Formula; Space group; System; Method; Remark; Result; measured
chromium vanadium nitride (CrVN2); Pmm2, no. 25; -; r²SCAN+rVV10; the magnetic order is undecided; "largest atom-resolved magnetic moment 2.22 μB; magnetization 0.00 T; magnitude of the spin polarization at the Fermi level 0.0 %; energy change from FM to the most stable non-FM ordering -211 meV per magnetic atom"; -
lanthanum magnesium beryllium hydride (LaMgBeH7); P1, no. 1; -; HSE06; -; theoretical Eg^dir 4.38 eV; -
lithium manganese silver arsenide (Li4Mn2AgAs3); Imm2, no. 44; -; HSE06; -; atomic volume 17.4 Å³/atom; -
manganese titanium molybdenum oxide (Mn2TiMoO6); P1, no. 1; -; r²SCAN+U; -; "largest atom-resolved magnetic moment 4.14 μB; magnetization 0.00 T; energy change from FM to the most stable non-FM ordering -42 meV per magnetic atom"; -
Ni-Mn-In compound Ni2MnIn; Fm-3m, no. 225; -; r2SCAN; -; "D_calc 8.71 g/cm^3; energy of cohesion 3.94 eV/atom; electronic density of states at the Fermi level N(EF) 0.825 per eV per atom"; -
A15 Nb3Te; -; -; r2SCAN; -; "D_calc 9.22 g/cm^3; energy relative to competing phases 29 meV per atom; energy of cohesion 5.62 eV/atom; electronic density of states at the Fermi level N(EF) 0.51 per eV per atom"; -
CsCl-type InTe; -; -; r2SCAN; -; total magnetic moment per atom 0.00 μ_B/atom; -
uranium molybdenum carbide (UMoC2); Pnma, no. 62; pH: 7; a Pourbaix diagram (r²SCAN, with tabulated energies of ions and oxides); -; "aqueous decomposition free energy ΔG_pbx at 0 V and pH 7 1.48 eV/atom; fraction of atoms, not counting oxygen and hydrogen, that pass into solution or the gas phase at pH 7 and a potential of 0 V 50 %; V(O-containing solid products)/V(parent) at pH 7, E = 0 V 1.5"; -
cesium manganese fluoride (CsMnF4); R-3, no. 148; -; r²SCAN+U+rVV10; -; E_form -2.91 eV/atom; -
cesium potassium bromide (CsK2Br3); Cmcm, no. 63; -; r²SCAN+rVV10; -; theoretical Eg^dir 4.52 eV; -
NiIn2; Fm-3m; -; r2SCAN; -; E_form -0.19 eV/atom; -
Na2FeScO4; R-3m; transition: Curie; r²SCAN+U fit to orders; -; Weiss constant from a fit to ordered spin states 48 K; -
Rb2PdAs2; Cmcm; -; HSEsol; -; atomic volume 30.0 Å³/atom; -
sodium iron sulfide (Na3Fe2S4); I222, no. 23; -; r2SCAN; -; total magnetic moment per atom 0.00 μ_B/atom; -
BaRu2Sb2; I4/mmm; no spin; r2SCAN; -; compression modulus 62 GPa; -
gadolinium ytterbium thallium nitride (Gd3Yb3Tl2N); R3m, no. 160; -; r2SCAN; -; total magnetic moment per atom 0.00 μ_B/atom; -
PNH2Br3; P-1, no. 2; -; r²SCAN+D4; -; total magnetic moment per atom 0.00 μ_B/atom; -
barium manganese oxide (Ba3MnO4); R-3c, no. 167; -; r²SCAN+rVV10; -; E_form -2.59 eV/atom; -
YAlB2O6; C2/c, no. 15; -; PBE; -; E_form -2.86 eV/atom; -
cesium sodium hydride (CsNaH2); P3_121, no. 152; -; r2SCAN; -; "D_calc 2.55 g/cm^3; energy relative to competing phases 22 meV per atom; energy of cohesion 1.86 eV/atom"; -
RbLiSi2O5; P2_1, no. 4; -; r2SCAN; -; E_form -2.81 eV/atom; -
lead mercury fluoride (PbHgF3); I4/mmm, no. 139; -; r2SCAN; -; theoretical E_gap 2.37 eV; -
Ra2ScNbO6; Amm2; -; r2SCAN; -; total magnetic moment per atom 0.00 μ_B/atom; -
K2Co(CO3)2; C2/m; -; r²SCAN+rVV10; -; E_form -1.71 eV/atom; -
LaGdRhTe3; Cmcm; -; r2SCAN; -; compression modulus 59 GPa; -
Tl2NiSbO5; P1, no. 1; -; r2SCAN; -; E_form -1.15 eV/atom; -
γ-Ca2GeO4; -; start: r²SCAN; G0W0@r²SCAN; -; "minimum direct G0W0 band gap (r2SCAN starting point) 6.61 eV; energy difference between the lowest direct and fundamental quasiparticle gaps (G₀W₀, r²SCAN starting point) 0.14 eV"; -
cesium lithium chloride (CsLi4Cl5); P-4m2, no. 115; -; r²SCAN+rVV10; -; "D_calc 2.46 g/cm^3; energy relative to competing phases 30 meV per atom; energy of cohesion 3.52 eV/atom"; -
Zr-Pd-Au-Zn compound Zr2PdAu3Zn2; P4/nmm, no. 129; -; PBE; -; "shear modulus 12 GPa; elastic modulus 35 GPa"; -
gallium iodide (GaI3); P2_1/c, no. 14; -; r²SCAN+D4; -; E_form -0.55 eV/atom; formation enthalpy = -239 kJ/mol (at 298 K)
thallium manganese palladium fluoride (Tl2MnPdF6); P4/mmm, no. 123; -; HSE06; -; atomic volume 15.9 Å³/atom; -
hafnium ruthenium silicide (HfRuSi); P-62m, no. 189; -; the learned potential PET-MAD (at r²SCAN's structures); -; "formation energy calculated with a machine-learned force field (MLFF) -0.992 eV/atom; MLIP energy relative to the mixture or to the other trial -114 meV per atom; MLIP pressure at the DFT cell 0.0 GPa"; -